Calculated properties

1. BaCaTi2O6 in P4/mmm, +0.5% uniaxial strain along [110]: PBEsol volume per atom 12.0 Å³ per atom
2. NiAs-type CrSb, ε_[11-20] = +1%, uniaxial: PBE volume per atom 20.7 Å³ per atom [experiment: unstrained CrSb (P63/mmc): volume = 19.88 Å³/atom (diffraction)]
3. Mn6InGaN2 in P4/mmm, -4.5% biaxial strain in the (001) plane, other dimensions held: PBEsol mean distance to the closest neighbouring atom 1.972 Å, shortest Mn–neighbor distance in the first coordination shell 1.804 Å, maximum first-shell Mn–neighbour separation r<sub>max</sub> 1.907 Å
4. monoclinic YTaO<sub>4</sub> in P2<sub>1</sub>, (001) plane strained biaxially by +2.4%: PBE (remark: doubtful: it includes the strain energy of another functional's geometry) E<sub>strain</sub> 1.797 meV atom⁻¹
5. orthorhombic K<sub>4</sub>Ag<sub>2</sub>AsBi in Amm2, (001) plane strained biaxially by +1.5%: PBEsol E<sub>strain</sub> 1.239 meV atom⁻¹, average in-plane stress (tensile positive) 0.413 GPa
6. rhombohedral InAlAsSb in R3m: LAK ΔH<sub>f</sub> -0.38 eV per atom
7. PtNiCu2 in Cm: SevenNet-0 (machine-learned potential) ΔH<sub>f</sub> -0.09 eV per atom
8. rhombohedral Sb<sub>2</sub>Se<sub>2</sub>Te in R-3m, (0001) plane strained biaxially by +2%: PET-MAD-S 1.6+D3(BJ) (machine-learned potential) softest optical mode frequency at q = 0 (negative if unstable) 57.94 cm⁻¹